First-principles data

In6Se7 [P21/m], [010] axis strained uniaxially by +1.6%
functional: PET-OMat-S (machine-learned potential)
V/N: 27.4 Å³/atom
measured: unstrained In6Se7 (P21): volume 25.55 Å³/atom (diffraction)

Cd4HgSe5 [I-4]
functional: Stillinger-Weber (force field)
V/N: 27.8 Å³/atom

silicon(IV) oxide (SiO2) [Pna21], [001] axis strained uniaxially by +0.8%
functional: DFT (PBEsol)
V/N: 15.2 Å³/atom
measured: unstrained SiO2 (P3221): volume 12.55 Å³/atom (diffraction)

PbMg3S4 [R3m], at 1.5 GPa
functional: PET-MAD-S 1.6+D3(BJ) (machine-learned potential)
V/N: 24.2 Å³/atom